Within DFT (PBEsol), cubic Co$_{4}$KSb$_{12}$ [#204] is found to have a heat of formation of -0.25 eV per atom. cubic IrSr$_{2}$ [#225] was studied in r2SCAN meta-GGA, where its magnetization M equals 0.00 μB/atom. Y2CTe [R-3m] was studied in r2SCAN meta-GGA, where its heat of formation equals -1.08 eV per atom. Gd4O4Se3 [Amm2] was studied in r2SCAN+rVV10, where its calculated density equals 7.63 g/cm3, its energy above the lowest-energy combination of other phases equals -11 meV per atom and its cohesion energy equals 6.42 eV per atom. In the lab, Gd4O4Se3 (phase not stated) shows a density of 7.35 g/cm³ (directly measured density). Within r2SCAN meta-GGA, hexagonal B$_{4}$ScY [#191] is found to have a calculated density of 4.43 g/cm3, an energy above the lowest-energy combination of other phases of 14 meV per atom, a cohesion energy of 6.24 eV per atom and a total DOS at the Fermi energy of 0.29 per eV per atom. Within Boltzmann equation in PET-MAD, on a structure that the potential relaxed and DFT didn't, rhombohedral As$_{2}$Ba$_{3}$O$_{8}$ [#166] (temperature: 300) is found to have a direction-averaged lattice thermal conductivity at 300 K from the phonon BTE with a machine-learning interatomic potential of 1.69 W/(m K), a lattice thermal conductivity along the most conductive direction at 300 K from the Boltzmann transport equation with a machine-learned potential of 2.07 W/(m K), a lattice thermal conductivity along the least conductive direction at 300 K (BTE, machine-learned potential) of 1.50 W/(m K), a lattice thermal conductivity anisotropy ratio κ$_{max}$/κ$_{min}$ at 300 K (BTE, machine-learned potential) of 1.38, a MLIP-BTE average κ$_{lat}$ at 300 K with no isotope scattering of 1.69 W/(m K) and a MLIP-predicted mean relative line width of the phonon modes at 300 K from the Peierls-Boltzmann equation of 4.08 %. Within HSE06 hybrid DFT, LiScO2 [I41/amd] (temperature: 300) is found to have a highest principal lattice thermal conductivity at 300 K from the Peierls–Boltzmann equation with the HSE06 hybrid functional of 6.11 W/(m K), a Tr(κ$_{L}$)/3 of the isotope-pure crystal at 300 K from the phonon Boltzmann equation with HSE06 of 6.08 W/(m K), a four-phonon scattering rate normalized to the total rate for heat-carrying phonons at 300 K (BTE at the HSE06 level) of 29.1 %, a MFP below which phonons contribute 50% of κ$_{lat}$ at 300 K (HSE06, BTE) of 27.0 nm, a lattice thermal conductivity along the a axis at 300 K from the Boltzmann transport equation with HSE06 of 6.11 W/(m K) and a HSE06-BTE κ$_{l}$ ∥ b at 300 K of 6.11 W/(m K). chalcopyrite CuGaTe$_{2}$ (temperature: 300) was studied in r2SCAN meta-GGA, where its lattice thermal conductivity along the c axis at 300 K (BTE, r2SCAN) equals 11.79 W/(m K). Experimentally, CuGaTe2 (I-42d) has a thermal conductivity of 0.064 W/(cm K) (chalcopyrite). trigonal AlGeTe$_{3}$ [#162] was studied in r2SCAN meta-GGA, where its r2SCAN-calculated ε$_{inf}$ equals 10.48. Bi2OSe2 [P4/nmm] (temperature: 600, carriers: electrons, doping: 19) was studied in AMSET, without screening, in r2SCAN with spin-orbit coupling, where its electron mobility at 600 K (AMSET) equals 78 cm² V⁻¹ s⁻¹, its AMSET thermopower at n = 10¹⁹ cm⁻³ and T = 600 K equals -272 uV/K and its maximum n-type power factor at 600 K (AMSET) equals 16.3 μW/(cm K²). Within r2SCAN meta-GGA, cubic Ba$_{6}$NiSr$_{2}$(331) surface [#225] is found to have a γ$_{surf}$ of 0.32 J/m². Zr3Tc2In [P4/mmm] was studied in r2SCAN meta-GGA, where its calculated band gap E$_{g}$ equals 0.00 eV. rock-salt PbPo(100) surface was studied in r2SCAN+rVV10, where its ionization energy equals 4.61 eV. Y4Zr3O12 [P-1] was studied in a fit to the RPA's screening (on r2SCAN's bands), where its inverse screening length μ equals 1.42 Å⁻¹. CaAgInSe3 [Cm] was studied in r2SCAN+rVV10, where its heat of formation equals -0.96 eV per atom. Within r2SCAN meta-GGA, Fe₂DyGe₂ [I4/mmm] is found to have a volume of 16.6 A^3/atom. As measured, it has a volume of 16.36 Å³/atom (diffraction). Within anisotropic Eliashberg theory in PBEsol, rhombohedral Mo$_{3}$Si$_{2}$V$_{3}$ [#155] is found to have a T$_{c}$ (aniso. Eliashberg) of 0.1 K. Within DD-r2SCANH with spin-orbit coupling, orthorhombic SrSnO3 [Pnma] is found to have an offset of the lowest direct gap above the band gap computed with DD-r²SCANH of 0.04 eV. Within AMSET without the carriers' screening of phonons (r2SCAN's bands fitted to HSE06's, with spin-orbit coupling), stannite-type CuGaSe$_{4}$Zn$_{2}$ is found to have an electron mobility at n = 10¹⁹ cm⁻³ and 600 K (AMSET) of 156 cm² V⁻¹ s⁻¹. Within r2SCAN meta-GGA, trigonal BaBi$_{2}$Mn$_{2}$ [#164] is found to have a magnetization M of 0.00 μB/atom. Within r2SCAN meta-GGA, orthorhombic InLaS$_{3}$ [#62] is found to have a heat of formation of -1.63 eV per atom. Within r2SCAN meta-GGA, tetragonal Nb$_{3}$Si$_{2}$ [#127] is found to have a blueshift of the highest-frequency Raman-active mode under 1% linear compression of 22.7 1/cm. Within full matrix elements in PBEsol, on HSE06's bands, orthorhombic Ca$_{2}$CdP$_{2}$ [#36] (remark: not converged) is found to have a μ$_{h}$ from full matrix elements of 90 cm² V⁻¹ s⁻¹. tetragonal CdGePo$_{4}$Tl$_{2}$ [#121] was studied in r2SCAN+rVV10, where its heat of formation equals -0.19 eV per atom.